Calculated properties

| formula | symmetry | case | measured | theory | remark | mean atomic volume [A^3/atom] |
|---|---|---|---|---|---|---|
| MgCd4S4Te | No. 160 | - | - | r2SCAN+SOC | - | 26.6 |
| CaPb2O5 | No. 2 | - | - | DFT (PBEsol) | - | 14.8 |
| La2Ni2SnSiC2 | No. 99 | - | - | DFT (r2SCAN) | - | 17.6 |
| MoSe2 | P-3m1 | - | - | DFT (PBEsol) | - | 20.0 |
| ZrSn3S5Te3 | No. 156 | at a pressure of 1.5 GPa | - | rev-vdW-DF2 | - | 25.0 |
| Ti2WPt3 | P3m1 | at 6 GPa | - | DFT (PBEsol) | - | 14.9 |
| B2Al5P7 | R3m | at 4 GPa | - | DFT (r2SCAN) | - | 17.4 |
| Y2RePt3Si4 | No. 115 | +1.5% equibiaxial strain in (001) | - | HISS | - | 17.1 |
| tin (Sn) | No. 63 | - | Sn (I41/amd): volume 27.06 Å³/atom (298 K, diffraction) | PET-MAD-S 1.6 (machine-learned potential) | - | 38.4 |
| Mg4CuGa | No. 97 | at a pressure of 6 GPa | - | DFT (r2SCAN) | - | 17.2 |
| Ba2Cd2AsSbF2 | No. 99 | - | - | PET-MAD-S 1.6 (machine-learned potential) | - | 24.7 |
| orthorhombic calcium zirconium oxide | - | -1.6% [010] uniaxial strain | unstrained CaZrO3 (Pnma): volume 12.87 Å³/atom (diffraction) | DFT (PBEsol) | - | 12.6 |
| Mg2Ag3PdAl4 | No. 1 | +2.4% [100] uniaxial strain | - | PET-MAD-S 1.6 (machine-learned potential) | - | 17.2 |
| Ca3ZnO | No. 221 | -1% equibiaxial strain in (110) | - | BEEF-vdW | - | 22.8 |
| MgLa2GeO6 | R-3 | -1% biaxial strain in the (0001) plane | - | MACE-MPA-0 (machine-learned potential) | - | 11.9 |
| In6S2OSe6 | No. 44 | - | - | SevenNet-0 (machine-learned potential) | - | 29.6 |
| Sr3Al2SnGe | No. 44 | - | - | DFT (PBEsol) | - | 29.2 |
| chlorine azide (N3Cl) | No. 36 | - | - | rev-vdW-DF2 | - | 16.8 |
| Rh2Al2Sn | No. 164 | - | - | DFT (PBEsol) | - | 16.6 |
| C15 yttrium dialuminide | - | - | - | hybrid DFT (HSE06) | - | 20.3 |
| PtN2O2 | No. 166 | - | - | r2SCAN+rVV10 | - | 13.3 |
| HNiTe2 | No. 31 | - | - | rev-vdW-DF2 | doubtful: two programs disagree under rev-vdW-DF2 | 20.4 |
| Cu5Zn4Tl | No. 123 | - | - | DFT (r2SCAN) | - | 13.6 |
| HfRhCuZn | I-4m2 | - | - | DFT (r2SCAN) | - | 14.8 |
| 3R-LaCuO2 | - | - | volume 18.10 Å³/atom (diffraction) | DFT (r2SCAN) | - | 18.1 |
| PtAuPb2 | No. 51 | - | - | PET-OMAD-S (machine-learned potential) | - | 23.0 |
| C4H10N4O2 | No. 2 | at a pressure of 1 GPa | C4H10N4O2 (P-1) at ambient pressure: volume 8.77 Å³/atom (295 K, diffraction) | HSE06+D3 | - | 7.8 |
| HfZrN2 | No. 187 | - | - | MS-PBEl | - | 11.8 |
| FeGa6Ge2 | No. 189 | - | - | DFT (r2SCAN) | - | 16.5 |
| Mg3IrO6 | R-3 | +1% biaxial strain in the (0001) plane | - | DFT (PBEsol) | - | 10.9 |
| YC | Cmcm | - | - | DFT (r2SCAN) | - | 16.2 |
| Y4PtGa3 | No. 44 | - | - | DFT (PBEsol) | - | 22.7 |